DFT results

* ZrSiTe (zirconium silicon telluride) (space group P4/nmm, no. 129): DFT-LDA (remark: doubtful) modulus of rigidity (Hill average) 65.97 GPa, isotropic Young's modulus in the Voigt–Reuss–Hill (VRH) scheme 160.5 GPa, stiffness matrix element C11 214.0 GPa, stiffness matrix element C12 61.27 GPa, stiffness matrix element C13 72.80 GPa, stiffness matrix element C33 88.62 GPa
* anatase hafnium oxide: DFT (PBE) atomic volume 14.4 Å^3/atom; vs experimental value: HfO2 (P21/c): volume 11.53 Å³/atom (diffraction)
* BiSbTe₃ (space group R3m, no. 160), +1.5% strain along the [112̄0] axis, no transverse cell relaxation: PBE+D3(BJ) (remark: doubtful: the gap is so narrow that the bands may be crossed or inverted) calculated minimum vertical band gap 0.059 eV
* NaTl-type LiCd (space group Fd-3m): WC (remark: without LO-TO splitting) highest-frequency Γ mode without LO–TO splitting 359 cm^-1
* SiGe (space group Amm2, no. 38), +2.4% (100) biaxial strain, out-of-plane dimension fixed: GFN1-xTB (tight binding) lowest zone-centre optic mode frequency (negative when imaginary) 66.57 cm^-1
* Ga₂TeSe (space group R3m, no. 160), +2.25% uniaxial deformation along [11̄00]: PET-OMat-S+D3(BJ) (machine-learned potential) ΔE vs. the undeformed cell 2.867 meV per atom, axial stress under uniaxial loading (tensile positive) 1.512 GPa
* SnPb₉Si₆ (space group P3m1, no. 156): PET-MAD-S 1.6 (machine-learned potential) formation enthalpy 0.40 eV atom⁻¹
* Ti₂SiGe (space group P2/m, no. 10): r2SCAN meta-GGA density of electronic states g(E) within roughly 0.2 eV on either side of the Fermi level 0.489 states/eV per atom